Calculated properties

| crystal | space group | case | method | remark | result | expt. |
|---|---|---|---|---|---|---|
| Sr2ZnTaO6 | R-3 | - | r²SCAN+D3 | - | ΔE_f -2.77 eV per atom | - |
| ZnWN2 | P63mc, no. 186 | temperature: 300 | DFT (r2SCAN) | - | lattice thermal conductivity along the most conductive direction at 300 K (BTE, r2SCAN) 25.96 W/(m K); lattice contribution to the thermal conductivity at 300 K (directional average, single isotope per element, r2SCAN + BTE) 22.27 W/(m K); four-phonon scattering fraction for heat-carrying modes at 300 K from the Boltzmann transport equation with r2SCAN 8.0 %; Λ at κ_cum/κ_L = 0.5 (r2SCAN phonon BTE, 300 K) 41.6 nm; aa component of the lattice thermal conductivity tensor at 300 K (BTE with r2SCAN force constants) 25.96 W/(m K); component of the lattice thermal conductivity tensor along b at 300 K (DFT-r2SCAN, BTE) 25.96 W/(m K) | - |
| InSbSi2Te6 | R3, no. 146 | temperature: 600, bands: hse06, carriers: electrons, doping: 19 | AMSET without the carriers' screening of phonons (r²SCAN's bands fitted to HSE06's, with spin-orbit coupling) | - | polar optical phonon scattering rate of electrons in the pure crystal at 600 K 104.8 per ps; Seebeck coefficient calculated with AMSET at 600 K and an electron concentration of 10¹⁹ cm⁻³ -389 μV/K | - |
| CoMoTeO6 | P21212, no. 18 | - | r²SCAN+U+rVV10 | - | mean atomic volume 12.8 A^3/atom | volume 12.94 Å³/atom (150 K, diffraction) |
| MoSi2 | Fddd, no. 70 | - | DFT (r2SCAN) | - | bulk modulus B_0 218 GPa | MoSi2 (tetragonal, I4/mmm): bulk modulus 191.8 GPa (about 95% dense, 5.991 g/cc) |
| LiMg6CoTa4O18 | P3, no. 143 | - | hybrid DFT (HSE06) | - | calculated energy gap 4.13 eV | - |
| Sr(NO3)2 | Pa-3, no. 205 | - | hybrid DFT (HSE06) | - | calculated minimum direct band gap 5.98 eV; ρ_calc 2.91 g/cc; ΔE vs. competing phases -381 meV atom⁻¹ | density 2.99 g/cm³ (cubic, single crystal, 298 K) |
| CaCoN | P42/mmc, no. 131 | temperature: 300 | Boltzmann equation in r²SCAN | - | mode-averaged phonon linewidth normalized by frequency at 300 K with the r2SCAN meta-GGA 1.0 %; relative coherence contribution to the lattice thermal conductivity at 300 K (BTE, r2SCAN) 1.77 % | - |
| SbBrF2 | Pca21, no. 29 | - | DFT (r2SCAN) | - | ρ_calc 4.23 g/cc; ΔE vs. competing phases 27 meV atom⁻¹; cohesion energy 3.24 eV per atom | - |
| SrGe3Si4 | R-3m, no. 166 | gap: HSE06, wavelength: 365, period: 100, width: 30, height: 150 | PBEsol, with independent particles | - | n_film(365 nm) 4.19; k_film(365 nm) 3.18 | - |
| HfNb6Mo5 | P3m1, no. 156 | - | r²SCAN with the coupling to phonons | - | Sommerfeld constant γ from r2SCAN 46.56 mJ/(mol K²) | - |
| Y4Ni3ZrO14 | R-3m, no. 166 | (10-11) face, NM calculation | r²SCAN+U | may be polar | γ_surf 1.27 J/m^2 | - |
| Cs2TeSe2 | Cmc21, no. 36 | - | r²SCAN+rVV10 | - | ΔE_f -1.04 eV per atom | - |
| Y2BiTe3 | P-4m2, no. 115 | (110) face | r²SCAN+rVV10 | - | work function 4.19 eV | - |
| Ba4TiTa3O12 | P4/mmm, no. 123 | - | DFT (r2SCAN) | - | ΔE_f -3.23 eV per atom | - |
| Nb3O7F | Cm, no. 8 | (111) face | DFT (r2SCAN) | - | γ_surf 0.73 J/m^2 | - |